Computed values

Crystal & Symmetry & Case & measured & Method & Cell volume per atom [Å³/atom] \\
\hline
monoclinic Hg$_3$Pt$_2$Se$_2$Te$_3$ & C2/m & - & - & r2SCAN meta-GGA & 24.4 \\
tetragonal Al$_2$Pt$_2$Lu & P4/nmm & under uniaxial strain of +1% in the [110] direction & - & DFT (PBEsol) & 17.6 \\
orthorhombic NbTaO$_4$ & Pmn2$_1$ & P = 20 GPa & - & DFT (PBEsol) & 10.6 \\
cubic In$_5$MgO$_8$ & F$\bar{4}$3m & - & - & r2SCAN meta-GGA & 13.6 \\
brookite titanium(IV) oxide & Pbca & - & volume = 10.72 Å³/atom (diffraction) & GFN1-xTB (tight binding) & 9.6 \\
orthorhombic Ni$_4$Y$_3$Ge$_4$ & Immm & - & - & MACE-MPA-0 (machine-learned potential) & 17.1 \\
triclinic CdZnMg$_2$O$_4$ & P1 & Cm-ordered & - & SevenNet-0 (machine-learned potential) & 10.8 \\
tetragonal Al$_2$MnV & P4/mmm & - & - & DFT (PBEsol) & 13.4 \\
Ba4SbTe2I & I4/mmm & - & - & SG4 & 42.2 \\
rhombohedral AlCu$_4$Co$_2$ & R3m & - & - & EAM (force field) & 12.2 \\
tetragonal Ag$_5$Ca$_4$Sr & P4/mmm & biaxial ε$_∥$ = +0.5%, (001) plane & - & DFT (PBEsol) & 25.1 \\
cubic TiPd & Pm$\bar{3}$m & P = 16 GPa & TiPd (Pm-3m) at ambient pressure: volume = 16.08 Å³/atom (diffraction) & EAM (force field) & 15.4 \\